compound & symmetry & method & remark & K$_0$ [GPa] & observed \\
\hline
ordered Sn$_{0.2}$Ge$_{0.8}$S & R3m & PET-OMat-S (machine-learned potential) & - & 36 & - \\
Al$_3$InSb$_2$As$_2$ & Pmm2 & SevenNet-l3i5 (machine-learned potential) & - & 53 & - \\
ordered In$_{0.5}$Ga$_{0.5}$S & P6$_3$mc & SevenNet-l3i5+D3(BJ) (machine-learned potential) & - & 38 & - \\
cesium mercury selenide (Cs$_2$HgSe) & Fm$\bar{3}$m & DFT (r2SCAN) & - & 16 & - \\
NaLiSbNbO$_6$ & R3 & SevenNet-l3i5+D3(BJ) (machine-learned potential) & - & 142 & - \\
rocksalt SnTe & Fm$\bar{3}$m & DFT (r2SCAN) & - & 44 & bulk modulus 37.8 GPa (isotropic average of measured elastic constants) \\
K4PtPdC4 & P-3m1 & PET-OMat-S (machine-learned potential) & - & 37 & - \\
tungsten selenide (WSe$_3$) & Pm$\bar{3}$m & DFT (r2SCAN) & - & 83 & - \\
YLuH$_6$O$_6$ & P$\bar{6}$ & MACE-MPA-0 (machine-learned potential) & doubtful: the cell is unstable against strain in DFT & 74 & - \\
iron cobalt nickel boride (FeCo$_2$NiB$_2$) & Cm & PET-OMat-S (machine-learned potential) & - & 254 & - \\
Cd$_2$Zn$_3$S$_4$Se & R3m & PET-OMat-S (machine-learned potential) & - & 58 & - \\
magnesium zinc selenide (MgZn$_2$Se$_3$) & P3m1 & SevenNet-l3i5 (machine-learned potential) & - & 50 & - \\
CdGa$_2$GeN$_4$ & I$\bar{4}$ & SevenNet-l3i5 (machine-learned potential) & - & 164 & - \\
TiWCo$_3$Al$_3$ intermetallic & P$\bar{4}$m2 & PET-OMat-S (machine-learned potential) & - & 155 & - \\
KLiSnN2 & P-4m2 & PET-OMat-S (machine-learned potential) & - & 52 & - \\
indium gallium phosphide (In$_2$GaP$_3$) & P3m1 & PET-OMat-S (machine-learned potential) & - & 62 & - \\